Task: estimate the PBEsol result for Sn$_2$CdPb$_3$Te$_4$Se$_2$ (Cmmm, no. 65).
Answer: density of states within about 0.4 eV of the Fermi level 0.130 states/eV per atom

Task: estimate the r2SCAN result for a (100) slab of ScLa$_3$ (Imm2, no. 44) (5.4 Å thick layer) (remark: doubtful: it includes the strain energy of another functional's geometry).
Answer: surface energy 0.82 J/m²

Task: estimate the r2SCAN result for the point defect F$_{\mathrm{O}}$ (site 4 of 4) in ZrHfO$_4$ (Pc, no. 7) (F doping level: 12.5%) (remark: doubtful).
Answer: calculated widest gap near the Fermi level 3.519 eV

Task: estimate the r2SCAN result for SnSi$_5$C$_6$ (P3m1, no. 156).
Answer: calculated widest gap near the Fermi level 1.248 eV and calculated gap between filled and empty levels 1.248 eV

Task: estimate the PBE result for a (001) slab of bcc Fe (Im-3m, no. 229) (7.1 Å thick layer).
Answer: work function 3.85 eV
Measurements on it find a work function of 4.68 eV (bcc, single crystal, (001) face).

Task: estimate the PBE result for the point defect V$_{\mathrm{Te}}^{×}$ in Ge$_2$STe (Pm, no. 6) (supercell size: 32 atoms, reference: pure elements) (remark: doubtful: it includes the strain energy of another functional's geometry).
Answer: formation energy 1.07 eV

Task: estimate the MACE-MPA-0 (machine-learned potential) result for a (11-20) slab of SnGe$_2$SeTe$_2$ (P3m1, no. 156) (4.2 Å thick layer).
Answer: surface energy 0.17 J/m²

Task: estimate the RPBE result for a (010) slab of Ge$_2$SSe (Cm, no. 8) (3.8 Å thick layer).
Answer: ionization potential 4.85 eV
As measured, Ge2SSe (alloy, Pnma) has an ionisation energy of 5.6 eV (XPS).

Task: estimate the PBE result for a (100) slab of Pd$_2$LaGe$_2$ (I4/mmm, no. 139) (6.5 Å thick layer).
Answer: work function 3.63 eV

Q: What does PBEsol give for a (100) slab of FeNi (C2, no. 5) (4.0 Å thick layer)?
A: The mean distance to the nearest neighbour is 2.391 Å, the distance between the film's outermost nuclei is 2.196 Å and the shortest distance between two atoms is 2.383 Å.

Q: What does r2SCAN give for the (100) surface of CdZn2S2Se (I-4m2) (7.9 Å film)?
A: The mean distance to the nearest neighbour is 2.351 Å, the distance between the film's outermost nuclei is 6.343 Å and the shortest distance between two atoms is 2.275 Å.

Q: What does r2SCAN give for a film with its surfaces parallel to the (110) planes of NiPtCoMn (about 8 Å thick, orientation given in the ordered crystal's axes, with copper in place of the outermost manganese)?
A: The work function is 4.92 eV.